Simulation summary

compound & space group & system & theory & volume [Å3/atom] & experimental value \\
\hline
monoclinic Ge$_{2}$SSe$_{3}$ & No. 5 & (001) in-plane biaxial strain of +1.2% & r²SCAN & 27.5 & - \\
CoPtIr2Si4 & Pm & - & TPSS & 13.8 & - \\
Ti5Se4 & I4/m & +0.75% biaxial strain in the (001) plane & r²SCAN & 18.4 & - \\
rhombohedral Pb$_{2}$SSe & No. 166 & - & GGA-PBE & 28.5 & - \\
ZrTaC2 & R-3m & - & GGA-PBEsol & 11.8 & - \\
rhombohedral K$_{4}$HgP$_{2}$ & No. 166 & - & GGA-PBEsol & 34.9 & volume = 35.78 Å³/atom (diffraction) \\
monoclinic Sn$_{2}$GeSiO$_{8}$ & No. 6 & (001) in-plane biaxial strain of +0.5% & PBE+D3(BJ) & 10.7 & - \\
trigonal Al$_{2}$PSb & No. 156 & - & optB88-vdW & 25.2 & - \\